Rb$_{2}$W$_{2}$O$_{7}$ [#15] | DFT (r2SCAN) | theoretical energy gap: 4.97 eV
ScInSe$_{2}$ [#166] | r2SCAN+rVV10 | ΔE$_{f}$: -1.36 eV per atom
Li2In2W3TeO16 [P2] | DFT (r2SCAN) | B$_{0}$: 120 GPa
PaCo4Sn [R3m] | DFT (r2SCAN) | ΔE$_{f}$: -0.06 eV per atom
LiTi2O2N [P63/mmc] | DFT (r2SCAN) | volumetric mass density: 4.38 g/cm3 | energy relative to competing phases: 73 meV per atom | cohesive energy E$_{c}$: 6.06 eV per atom | total DOS at the Fermi energy: 0.14 per eV per atom
TiFeSb [#186] | DFT (r2SCAN) | G: 55 GPa | modulus of elasticity: 141 GPa
marcasite-type RuAs$_{2}$ [#58] | hybrid DFT (HSE06) | theoretical energy gap: 0.95 eV; vs experiment: band gap 0.69 eV (powder, temperature-dependent resistivity)
HfSiS [P4/nmm] | DFT (r2SCAN) | elongation of the Wulff shape: 1 | Wulff shape flatness: 3.53 | percentage area of the main crystallographic form in the equilibrium habit: 62 % | ⟨γ⟩_Wulff: 0.78 J m⁻² | formation energy of a 5 nm nanoparticle: -1.137 eV per atom | Wulff shape sphericity Ψ: 0.72